DFT results

## GaSe, doped with 10^18.1 cm⁻³ Cd, grown at 900 °C with anion share 1 and 10^−2 bar of hydrogen, annealed at 575 °C
HSE06 defect and phase energies in mass-action equilibrium results
log10 of the solubility per cm³: 17.39
supersaturation: 0.287 eV

## Ti2Ni2In [P4/mbm]
r2SCAN results
magnetic moment: 0.00 μB per atom

## YCu2 intermetallic [P6/mmm, #191]
PBE results
volume: 18.6 Å³ per atom
experiment: YCu2 (Imma): volume 18.07 Å³/atom (diffraction)

## 10^19.41 cm⁻³ Li-doped SnSe from growth at 610 °C and anion share 1
HSE (33% exact exchange) defect energies in mass action results
log10 of the holes per cm³: 19.67
log10 of the compensating charge per cm³: 15.74
log10 of the solubility per cm³: 19.51
supersaturation: -0.0243 eV

## lithium palladium chloride Li2PdCl6 [C2, #5]
r²SCAN+rVV10 results
magnetic moment: 0.00 μB per atom

## SiO2 in the laumontite (LAU) framework at 3 bar and 385 K
PBE-D3(BJ) results
energy above the quartz form: 11.5 kJ/mol per T

## cesium gadolinium telluride CsGdTe4 [P4/nbm, #125]
r²SCAN+rVV10 results
density: 5.96 g/cm³
energy above competing phases: -13 meV/atom
cohesive energy: 3.64 eV/atom

## C2InLiO6 [R-3, #148]
HSE06 results
computed band gap: 5.41 eV

## PbLaCuS3 [Pnma]
HSE06 results
computed least direct gap: 2.30 eV

## 10^16.3 cm⁻³ Zn-doped GaAs from growth at 850 °C and anion share 0.35
VASP (PBEsol) results
log10 of the holes per cm³: 16.63
log10 of the compensating charge per cm³: 12.72
log10 of the solubility per cm³: 20.54
supersaturation: -1.42 eV

## Ag2O6SbTa [R-3, #148]
r²SCAN+rVV10 results
volume: 11.8 Å³ per atom

## NiBe intermetallic [Pm-3m, #221], (110) facet, without spin polarization
PBE results
surface energy: 2.30 J/m²

## BrOY [P4/nmm, #129]
r2SCAN results
density: 4.85 g/cm³
energy above competing phases: -91 meV/atom
cohesive energy: 6.00 eV/atom

## BCl4Cs [Pnma, #62]
HSE06 results
computed band gap: 7.25 eV

## calcium cadmium arsenide Ca2CdAs2 [Cmc21, #36]
HSE06 results
computed band gap: 1.58 eV
experiment: band gap 1.0 eV (UV/vis absorption)

## IrZnB [P4/nmm]
r2SCAN results
magnetic moment: 0.00 μB per atom

## AlInAs2 grown cation layer first on InAs strained by +0%, with Ge–Ge pairs incorporated
Our DFT code (PBE) results
remark: positive if it keeps its carrier in the second material
valence band offset: 0.360 eV
conduction band offset: 0.287 eV

## B3O6Sb [C2, #5]
r2SCAN results
formation energy: -2.29 eV per atom

## dysprosium nickel silicide Dy6Ni16Si7 [R3m, #160]
r2SCAN results
density: 8.76 g/cm³
energy above competing phases: 100 meV/atom
states at Fermi level: 0.70 per eV per atom

## lithium iron phosphide LiFeP [P4/nmm, #129], (001) facet
PET-MAD results
transition-state energy for splitting N2 by a learned potential, which relaxed the structures: 3.88 eV
adsorption energy of whole N2 by a learned potential, which relaxed the structures: -0.17 eV
energy of N2's fragments side by side by a learned potential, which relaxed the structures: 2.57 eV

## thulium copper telluride TmCuTe2 [P3m1, #156]
r²SCAN+rVV10 results
energy of the cheapest swap of two unlike atoms: 2.38 eV

## 10^16 cm⁻³ Cd-doped GaAs from growth at 1000 °C and anion share 0.45
Our DFT code (r²SCAN) results
log10 of the holes per cm³: 16.14
acceptor level: 0.0278 eV
supersaturation: -1.42 eV

## GaP with 20% GaAs, doped with 10^19.2 cm⁻³ Zn, grown at 725 °C with anion share 0 and 10^−1.5 bar of hydrogen, annealed at 375 °C
VASP (PBEsol with hybrid band edges) results
log10 of the holes per cm³: 18.62
log10 of the compensating charge per cm³: 18.65
log10 of the solubility per cm³: 18.26
supersaturation: 0.216 eV

## GaAs/Si heterojunction with cation–Si interface bonds and +1.35% strain in the Si
PBEsol results
size of the barrier's strain: 2.70 %

## CdAl2Se2S2 [C2]
PBEsol results
density: 3.90 g/cm³

## Sr2BiInO6 [R-3]
r2SCAN results
density: 6.93 g/cm³
energy above competing phases: 16 meV/atom
cohesive energy: 4.65 eV/atom

## Ca3GeO5 [P4/nmm]
HSE06 results
computed band gap: 4.77 eV

## rhenium iron phosphide ReFeP [Pnma, #62], (210) facet
RPBE results
barrier to splitting adsorbed H2O in RPBE: 0.74 eV
barrier to splitting gaseous H2O in RPBE: 0.34 eV
energy of H2O's fragments side by side in RPBE: -1.23 eV
transition-state energy for splitting H2O in RPBE: 0.34 eV
adsorption energy of whole H2O in RPBE: -0.39 eV

## Ge2Ni6Si [P-62m, #189]
a learned potential, harmonic, on a structure that the potential relaxed and DFT didn't results
lowest optical phonon at Γ (negative if imaginary) by a learned potential: 134 cm⁻¹
highest phonon at Γ without the LO shift by a learned potential: 442 cm⁻¹
lowest phonon among the waves that double the cell (negative if imaginary) by a learned potential: 48 cm⁻¹
most imaginary phonon (negative, or 0 if there is none) by a learned potential: 0 cm⁻¹
top of the phonon spectrum by a learned potential: 483 cm⁻¹
mean phonon frequency by a learned potential: 210 cm⁻¹

## SnS with 50% SnSe, doped with 10^19.6 cm⁻³ Li, grown at 650 °C with anion share 1
Our DFT code (r²SCAN) results
log10 of the holes per cm³: 20.34
log10 of the compensating charge per cm³: 15.07
supersaturation: -0.263 eV

## ThSiO4 [P21/c]
r²SCAN+rVV10 results
formation energy: -3.67 eV per atom
experiment: formation enthalpy -2110.8 kJ/mol (huttonite, 298.15 K)

## A15 Nb3Pt [Pm-3n]
r2SCAN results
magnetic moment: 0.00 μB per atom